DFT results

At the DFT-r2SCAN level, D022 MoNi3 shows a ρ(300 K) of 19.6 uOhm cm.
According to DFT-r2SCAN, CaCo2SiSn (I4mm, no. 107) has a ΔHf of -0.32 eV per atom.
According to DFT-r2SCAN, NbIrSn (F-43m, no. 216) (+1.6% biaxial strain in the (001) plane, other dimensions held) has an E_strained − E_unstrained of 12.47 meV/atom and a ⟨σ∥⟩ (tension positive) of 6.297 GPa.
In experiments on ZrO2 (monoclinic, P21/c) at ambient pressure, the smallest direct gap is 5.3 eV (electron energy loss spectroscopy). According to mTASK, rutile-type ZrO2 (at 4 GPa) has a calculated smallest valence-to-conduction band gap at the same k-point of 5.275 eV.
At the DFT-r2SCAN level, BiVO4 (Pbcn) shows a calculated smallest valence-to-conduction band gap at the same k-point of 2.849 eV.
According to BEEF-vdW, BeZnGe2N4 (I-4, no. 82) (at 4.5 GPa) has a mean atomic volume of 10.4 A^3/atom.
According to DFT-PBEsol, SrMgAg2 (R-3m, no. 166) has a c13 of 20.00 GPa, a c33 of 44.39 GPa, a c44 of 16.25 GPa, an orientationally averaged unscreened plasma frequency of 5.780 eV, an ωp (basal plane) of 6.470 eV and a Drude plasma energy ħω_p along the c axis of 4.061 eV.
At the GFN1-xTB (tight binding) level, Mo2WSe6 (Cm, no. 8) (at 1.5 GPa) (remark: doubtful: it relaxed to a cell whose proportions differ from the given one's by over 8%) shows a mean atomic volume of 18.9 A^3/atom.